Computed values

Calculations on Cd5SSeTe3 (Cm) (+1.5% biaxial strain in the (001) plane) with HSE06 yield a computed lowest direct bandgap of 1.252 eV, a total energy per atom referenced to zero strain of 1.814 meV per atom and an average in-plane normal stress (+ tensile, − compressive) of 0.702 GPa.
With HSE06, we obtain for BaSr3SeTe3 (Amm2) (+2% biaxial strain in the (010) plane, other dimensions held) a computed lowest direct bandgap of 2.554 eV, a harmonic mean of the directional hole effective masses of 0.431 m_e, a total energy per atom referenced to zero strain of 7.927 meV per atom and an average in-plane normal stress (+ tensile, − compressive) of 1.634 GPa.
Calculations on Bi2Ge3O9 (P6_3/m) (-3.6% biaxial strain in the (11-20) plane, other dimensions held) with TM yield a computed lowest direct bandgap of 3.237 eV.
With GW (G₀W₀@PBE), we obtain for TiGeO4 (I-4m2) a computed lowest direct bandgap of 4.598 eV.
Calculations on K2ZnCl2Br2 (I4/mmm) (on the lattice of K2CdCl2Br2) with HSE06 yield a computed lowest direct bandgap of 4.280 eV.
With HSE06, we obtain for 87R-silicon carbide (R3m) (+2.4% biaxial strain in the (11-20) plane) a computed lowest direct bandgap of 3.946 eV, a total energy per atom referenced to zero strain of 20.82 meV per atom and an average in-plane normal stress (+ tensile, − compressive) of 13.06 GPa. As measured, unstrained SiC (3C, F-43m) has a smallest direct gap of 5.8 eV (X5v-X1c critical point transition, assigned with band calculation, reflectivity).
Calculations on CsBiSSe (R3m) (+1.6% biaxial strain in the (0001) plane) with TASK yield a computed lowest direct bandgap of 2.392 eV.
With HSE06, we obtain for ZrTiPd2Si2 (P-4m2) a computed lowest direct bandgap of 1.079 eV, a Hill-averaged shear modulus GH of 65.05 GPa, a Young's modulus (Voigt–Reuss–Hill average) of 171.5 GPa, an elastic modulus C11 of 260.7 GPa, an elastic modulus C12 of 82.61 GPa and an elastic modulus C13 of 128.6 GPa.
With HSE06, we obtain for carbon ditelluride (P4_2/mnm) (at 2 GPa) a computed lowest direct bandgap of 1.590 eV.
Calculations on MgCdZn2O4 (R3m) with HSE06 yield a computed lowest direct bandgap of 1.950 eV.
With DD-r²SCANH, we obtain for C2H9N4O4As (Cc) (at 1.5 GPa) a computed lowest direct bandgap of 8.430 eV.
With HSE06, we obtain for BeMg4Se5 (I-4) a computed lowest direct bandgap of 3.760 eV and a harmonic mean of the directional hole effective masses of 0.493 m_e.
Calculations on Sr3V2O8 (R-3m) with DD-PBE0 yield a computed lowest direct bandgap of 6.259 eV. When it is measured, the band gap is 3.75 eV (powder, UV-vis diffuse reflectance).
With HSE06, we obtain for LaScAl2O6 (P4/mmm) (at 3 GPa) a computed lowest direct bandgap of 4.112 eV.
Calculations on C8H12S4 (P-1) (at 1.5 GPa) with B1WC yield a computed lowest direct bandgap of 2.618 eV.
Calculations on LiVPtZn (F-43m) (on the lattice of LiNbPtZn) with HSE06 (remark: doubtful: a missing or small moment may come from starting with too little spin, or none) yield a computed lowest direct bandgap of 0.748 eV, a Hill-averaged shear modulus GH of 52.88 GPa, a Young's modulus (Voigt–Reuss–Hill average) of 134.9 GPa, an elastic modulus C11 of 141.8 GPa, an elastic modulus C12 of 79.28 GPa and an elastic modulus C44 of 75.19 GPa.